Simulation summary

At the PBEsol level, Br$_3$Cs$_2$I$_2$In$_3$ (C2/m, no. 12) shows a formation energy per atom of -1.08 eV atom⁻¹.
According to r²SCAN+rVV10, RbPb2F5 (I4/mmm) has a minimum optical phonon frequency ω$_{min}$ at the Γ point (imaginary modes negative) of 60.02 cm-1.
At the PBEsol level, Mn2Co3Sn (P-3m1) shows a D(E) averaged from about 0.2 eV below to about 0.2 eV above E$_F$ of 0.366 states/eV per atom, a spin polarization near E$_F$ of 93.75 % and a largest local magnetic moment (spin contribution) of 2.958 μ_B.
According to SevenNet-0+D3(BJ) (machine-learned potential), CrI$_2$ (chromium(II) iodide) (Cmc2$_1$, no. 36) (remark: doubtful: it relaxed to a cell whose proportions differ from the given one's by over 8%) has a shear modulus (VRH average) of 12.24 GPa, a Young's modulus E in the Hill approximation of 31.29 GPa and a Poisson's ratio (Hill) of 0.279.
At the PBEsol level, BGa$_2$N$_3$ (Imm2, no. 44) shows a cell volume per atom of 9.3 Å3/atom.
According to rVV10, C$_8$H$_6$S$_2$ (P2$_1$/c, no. 14) has a cell volume per atom of 11.4 Å3/atom. When it is measured, the volume is 11.00 Å³/atom (100 K, diffraction).
At the LDA level, CS$_2$ (carbon disulfide) (P4$_2$/mnm, no. 136) (at p = 1.5 GPa) shows a calculated electronic band gap of 1.91 eV.
According to HISS+SOC, WCo3Si5 (I-4m2) (+1.6% biaxial strain in the (001) plane) has a D(E) averaged from about 0.2 eV below to about 0.2 eV above E$_F$ of 0.206 states/eV per atom.
At the PBEsol level, Co$_2$In$_3$ (P-3m1, no. 164) shows a cell volume per atom of 17.1 Å3/atom.
According to r²SCAN, BiTe (bismuth monotelluride) (Fm-3m, no. 225) ((001) plane strained biaxially by -1.5%) has a D(E) averaged from about 0.2 eV below to about 0.2 eV above E$_F$ of 0.748 states/eV per atom, an average Fermi velocity of 12.08 10⁵ m/s, an E(ε) − E(0) of 6.648 meV/atom and a direction-averaged in-plane stress σ$_{ip}$ (positive for tension) of -2.117 GPa.
At the rev-vdW-DF2 level, Mo$_3$S$_8$Zr (Imm2, no. 44) ((010) plane strained biaxially by -1%) shows an E(ε) − E(0) of 2.975 meV/atom and a direction-averaged in-plane stress σ$_{ip}$ (positive for tension) of -2.444 GPa.
At the r²SCAN level, Cd$_2$Mg$_2$S$_3$Se (C2, no. 5) shows a harmonic mean of the directional hole effective masses of 0.565 m₀ and an energy relative to the ordered Amm2 structure of 0.237 meV/atom.